Ca₂TeCl₂(112̄0) (space group P3̄m1), film 9.0 angstroms in thickness; PBEsol; electron affinity: 2.08 eV
Fe₃N₂(100) (space group Pnma), film 8.5 angstroms in thickness; HISS; density of states within about 0.2 eV of the Fermi level: 0.055 states/eV per atom; spin polarisation near the Fermi level: -7.37 %; largest spin moment on one atom: 3.374 μB
HfPd₆Zn₅ (space group Cmmm), neutral antisite Hf on the Zn sublattice (Hf_Zn) (site 1 of 3), 36-atom supercell, elemental reference states; PBEsol; formation energy: 0.27 eV
Ga₇N₃As₄ (space group R3), O atom occupying a N lattice site (O_N), 1 out of 6; PBEsol; substitution energy: -1.33 eV
Cu₂InSn(100) (space group Pmmn), film 8.2 angstroms in thickness; LDA (remark: doubtful); density of states within about 0.2 eV of the Fermi level: 0.467 states/eV per atom
Sc4AsSbBi2 (space group P2/m), neutral Bi vacancy (site 2 of 2), 32-atom cell, from the pure elements; HSE06 (remark: doubtful: it includes the strain energy of another functional's geometry); formation energy: 2.67 eV
Ag₂CdSiSTe₃ (space group P1); PBEsol; volume: 28.0 Å³/atom
Ca2Cu4AlGe3 (space group P-4m2), neutral Ge vacancy (5-fold site), 30-atom cell, from the pure elements; PBEsol; formation energy: 2.30 eV
Rh3Pt (space group Pm-3m), neutral Pt vacancy, 32-atom cell; r2SCAN+SOC; density of states within about 0.4 eV of the Fermi level: 1.420 states/eV per atom
YAlSi₂ (space group P3̄m1), neutral Y monovacancy (V_Y), 32-atom supercell, elemental reference states; LDA (remark: doubtful: it includes the strain energy of another functional's geometry); formation energy: 3.47 eV
Ti₄Co₃(0001) (space group P6₃/m), film 4.2 angstroms in thickness; PBEsol; surface energy: 2.17 J/m2
CdTa₂O₆ (space group C2/m); MACE-MPA-0 (machine-learned potential); shear modulus (Hill average): 45.22 GPa; Young's modulus (Hill average): 118.3 GPa; Poisson's ratio (Hill average): 0.308; longitudinal speed of sound in a polycrystal: 4.649 km/s; transverse speed of sound in a polycrystal: 2.447 km/s; elastic Debye temperature: 338.5 K
HfPd8Al2 (space group Immm), (001) surface, 18.2 Å film; HSE06 (remark: doubtful: it includes the strain energy of another functional's geometry); surface energy: 1.49 J/m2
Zr₃Ta₄C₇ (space group P1), neutral Ta monovacancy (V_Ta) (site 3 of 4), 42 atoms per supercell; r²SCAN; mean outward shift of the defect site's first shell of neighbours: 0.087 Å; largest shift of a host atom: 0.110 Å
NaYTl₂Cl₆ (space group R3̄); SOGGA; electron effective mass: 0.68 m_e
trigonal Te(0001) (space group P3₁21), film 11.9 angstroms in thickness; PBEsol; mean distance to the nearest neighbour: 3.042 Å; distance between the film's outermost nuclei: 9.493 Å; shortest distance between two atoms: 3.041 Å
TiSn₃S₇Se (space group Pm), two-dimensional crystal, 1L; TM (remark: doubtful: it includes the strain energy of another functional's geometry); formation energy: -0.69 eV/atom
rosiaite-type MnSb₂O₆; r2SCANh; calculated widest gap near the Fermi level: 2.190 eV; calculated gap between filled and empty levels: 2.190 eV; largest spin moment on one atom: 4.529 μB [experiment: MnSb2O6 (P321): band gap = 1.78 eV (nanostructure, photoacoustic spectroscopy); MnSb2O6 (trigonal chiral P321): ordered moment = 4.6 μB (for Mn, 2.6 K, neutron powder diffraction)]
Nb₂Co₃Sn(101̄0) (space group P6₃/mmc), film 4.3 angstroms in thickness; r²SCAN; mean distance to the nearest neighbour: 2.444 Å; distance between the film's outermost nuclei: 3.299 Å; shortest distance between two atoms: 2.229 Å
In₂AlP₃ (space group C222₁), neutral antisite In on the Al sublattice (In_Al), 24-atom supercell, elemental reference states; HSE06 (remark: doubtful: it includes the strain energy of another functional's geometry); formation energy: 0.88 eV
CaPdBi, film, in (100) orientation,, ≈11-Å-thick layer with the outermost Bi substituted by Zn, indices in the ordered crystal's lattice basis; HSE06; work function: 3.30 eV
wurtz-stannite Cu₂CdSnS₄, P atom occupying a S lattice site (P_S) (site 2 of 3), x_P = 6.25%; HSE06; calculated widest gap near the Fermi level: 1.020 eV; calculated gap between filled and empty levels: 0.000 eV [experiment: undoped Cu2CdSnS4 (I-42m): band gap = 1.41 eV]
KTaO3 (space group Pm-3m), Ga substituting for Ta, 1 in 8; LDA (remark: doubtful: the moment doesn't fit the electron count, so bands are partly filled on this k-mesh); net spin moment of the cell: 1.333 μB; largest spin moment on one atom: 0.111 μB
NbIr₈ (space group I4/mmm); PET-OMAD-S (machine-learned potential); volume: 14.3 Å³/atom